According to DFT (LDA), alpha-gallium phosphate (P3<sub>1</sub>21, no. 152) has a unit cell dimension a of 4.831 angstrom, a lattice constant c of 10.96 angstrom, a calculated density of 3.702 g/cm^3, an average nearest-neighbor distance of 1.580 angstrom, a smallest first-neighbour distance of gallium of 1.805 angstrom and a longest Ga bond length in the first coordination shell of 1.818 angstrom. When GaPO4 (P3121) is measured, a = 4.899, c = 11.034 Å (293 K, diffraction) and the density is 3570 kg/m³.
According to DFT-PBE, platinum palladium silicide (PtPdSi) (P6<sub>3</sub>/mmc, no. 194) has a formation energy per atom of -0.39 eV/atom.
At the revPBE level, a two-dimensional crystal of tungsten ditelluride shows an electron affinity (EA) of 3.55 eV.
According to DFT-PBEsol, ScInO3 (P63/mmc) (-3% biaxial strain in the (10-10) plane) (remark: doubtful) has an elastic strain energy of 17.39 meV/atom.
At the DFT-PBE level, In<sub>2</sub>GaNAs<sub>2</sub> (Imm2, no. 44) ((010) in-plane biaxial strain of +1.6%) shows an average volume per atom of 22.9 A^3/atom.
At the DFT-PBE level, calcium zirconate (P4mm, no. 99) shows an average volume per atom of 14.6 A^3/atom. As measured, CaZrO3 (Pm-3m) has a volume of 12.99 Å³/atom (diffraction).
At the MACE-MPA-0 (machine-learned potential) level, CaHfPd<sub>7</sub>Hg<sub>3</sub> intermetallic (Pm, no. 6) shows a polycrystalline shear modulus in the Voigt-Reuss-Hill approximation of 26.02 GPa and a polycrystalline Young's modulus (Hill) of 68.76 GPa.
According to PET-OMat-S (machine-learned potential), Mg4Sn3SiAs8 (P3m1) has an elastic stiffness c44 of 14.40 GPa.
According to DFT-PBEsol, CuPt-type InGaP<sub>2</sub> (external pressure of 3 GPa) has an average volume per atom of 21.9 A^3/atom.
According to MACE-MPA-0+D3(BJ) (machine-learned potential), monoclinic GaAlO<sub>3</sub> (+1.5% axial strain in the [010] direction) has an average volume per atom of 10.3 A^3/atom.
According to WC, C15 NbCr<sub>2</sub> (Fd-3m, no. 227) ((001) in-plane biaxial strain of +2%) has an average DOS within approximately ±0.2 eV of the Fermi level of 1.092 states/eV per atom.
At the DFT-r2SCAN level, MoP (P63/mmc) (+1.5% uniaxial strain along [1-100]) shows an average volume per atom of 14.6 A^3/atom. In experiments on unstrained MoP (P-6m2), the volume is 14.35 Å³/atom (diffraction).
At the PET-OMat-S (machine-learned potential) level, silver bismuth sulfide (R-3m, no. 166) shows an average volume per atom of 29.4 A^3/atom. In the lab, AgBiS2 (P-3m1) shows a volume of 22.79 Å³/atom (diffraction).
At the DFT-PBEsol level, monoclinic barium bismuthate (C2/m, no. 12) ((010) in-plane biaxial strain of +1.2%) shows an average DOS within approximately ±0.2 eV of the Fermi level of 0.036 states/eV per atom, an elastic strain energy of 2.819 meV/atom and a half-trace of the in-plane stress tensor (compression negative) of 2.473 GPa.
At the DFT (LDA) level, Sb2CO5 (Imm2) (at 4.5 GPa) (remark: doubtful) shows a directional harmonic mean hole mass ⟨1/m<sub>h</sub>*⟩⁻¹ of 1.152 m_0.
According to DFT-PBE, Ni<sub>2</sub>GeSi (Pmn2<sub>1</sub>, no. 31) (+2% biaxial (010) strain at constant perpendicular cell length) has an average DOS within approximately ±0.2 eV of the Fermi level of 0.288 states/eV per atom.
At the HSE03 level, LiBaBiTeO<sub>6</sub> (F-43m, no. 216) shows a calculated band gap of 2.56 eV.
According to DFT-PBEsol, Ag<sub>2</sub>CuSn intermetallic (Pm, no. 6) (under uniaxial strain of +1.6% in the [010] direction, other dimensions fixed) has an average DOS within approximately ±0.4 eV of the Fermi level of 0.265 states/eV per atom.
At the GFN1-xTB (tight binding) level, niobium molybdenum rhenium sulfide (Nb<sub>2</sub>MoReS<sub>8</sub>) (Pmm2, no. 25) (remark: without LO-TO splitting) shows a maximum zone-center phonon frequency (no LO-TO splitting) of 394 cm^-1.
According to DFT-r2SCAN, scandium gallium oxide (Sc<sub>3</sub>GaO<sub>6</sub>) (R3, no. 146) ((11-20) in-plane biaxial strain of +1.5%) has a lattice constant c of 14.28 angstrom, a calculated density of 4.366 g/cm^3, an average nearest-neighbor distance of 2.020 angstrom, a smallest first-neighbour distance of scandium of 2.042 angstrom, a longest Sc bond length in the first coordination shell of 2.241 angstrom and an ε<sub>⊥</sub> (normal to the (11-20) plane) of -1.310 %.
According to DFT-HSE06, a two-dimensional crystal of Pt<sub>2</sub>SeTe (remark: doubtful: this k-mesh is coarse for a metal) has a workfunction of 5.02 eV.
According to PBE+D3(BJ), tantalum niobium sulfide (Ta<sub>3</sub>NbS<sub>8</sub>) (Pmm2, no. 25) has a formation energy per atom of -1.19 eV/atom.
At the PBE+D3(BJ) level, In<sub>3</sub>NSb<sub>2</sub> (Immm, no. 71) (external pressure of 3 GPa) shows a longest In bond length in the first coordination shell of 2.680 angstrom and a dilatation ΔV/V of -5.036 %.
At the rev-vdW-DF2 level, ScTaSe2Te2 (P3m1) (+2% uniaxial strain along [11-20]) (remark: doubtful: the k-mesh, or the interpolation on it, may be too coarse) shows an average DOS within approximately ±0.2 eV of the Fermi level of 0.630 states/eV per atom.